Calculated properties

GGA-PBEsol run on Cu2ZnSiO4 (C2/m, no. 12), S_O (4-fold site), 1 in 16 finished: calculated largest energy gap near the Fermi level = 1.132 eV, calculated HOMO-LUMO energy gap ΔEHL = 1.132 eV
r2SCAN+rVV10 run on nickel tetrafluoride (P-1, no. 2) finished: calculated largest energy gap near the Fermi level = 2.635 eV, calculated HOMO-LUMO energy gap ΔEHL = 2.635 eV
r²SCAN run on InGa3As4 (Pm, no. 6) finished: calculated largest energy gap near the Fermi level = 0.440 eV, calculated HOMO-LUMO energy gap ΔEHL = 0.440 eV [experiment: In0.25Ga0.75As (alloy, F-43m): band gap = 1.18 eV (film, strained on GaAs, optical measurement)]
GGA-PBEsol run on half-Heusler TiRhSb (F-43m) finished: calculated largest energy gap near the Fermi level = 0.755 eV, calculated HOMO-LUMO energy gap ΔEHL = 0.755 eV
PBEsol+D3(BJ) run on CsMg4Bi3 (P4/mmm, no. 123) finished: calculated largest energy gap near the Fermi level = 0.650 eV, calculated HOMO-LUMO energy gap ΔEHL = 0.650 eV
HSE run on delafossite silver indium oxide (R-3m, no. 166) finished: calculated largest energy gap near the Fermi level = 1.644 eV, calculated HOMO-LUMO energy gap ΔEHL = 1.644 eV [experiment: band gap = 2.0 eV]
HSE run on CaZnSbH (R3m, no. 160), S_Sb, 1 in 8 finished: calculated largest energy gap near the Fermi level = 0.655 eV, calculated HOMO-LUMO energy gap ΔEHL = 0.000 eV
HSE run on Li2TiTeO6 (R3, no. 146), Na_Li (3-fold site), 1 in 8 finished: calculated largest energy gap near the Fermi level = 3.952 eV, calculated HOMO-LUMO energy gap ΔEHL = 3.952 eV [experiment: undoped Li2TiTeO6 (Pnn2): band gap = 3.67 eV]
r2SCAN+D3(BJ) run on YBiO2I2 (P4mm, no. 99), neutral V_I (next to 1 Bi, 8 I, 4 O and 4 Y), 24-atom cell (remark: doubtful: the moment doesn't fit the electron count, so bands are partly filled on this k-mesh) finished: calculated largest energy gap near the Fermi level = 1.840 eV, calculated HOMO-LUMO energy gap ΔEHL = 0.000 eV
DD-RSH-CAM run on RbGaPH (P3m1, no. 156), neutral V_H, 36-atom cell (remark: doubtful) finished: calculated largest energy gap near the Fermi level = 0.828 eV
HSE run on CaNiF6 (R-3, no. 148), Cl_F, 1 in 24 finished: calculated largest energy gap near the Fermi level = 2.924 eV, calculated HOMO-LUMO energy gap ΔEHL = 2.924 eV
HSE run on cubic double perovskite strontium aluminum tantalate, Pb_Ta, 1 in 4 (remark: doubtful: the k-mesh, or the interpolation on it, may be too coarse) finished: calculated largest energy gap near the Fermi level = 4.575 eV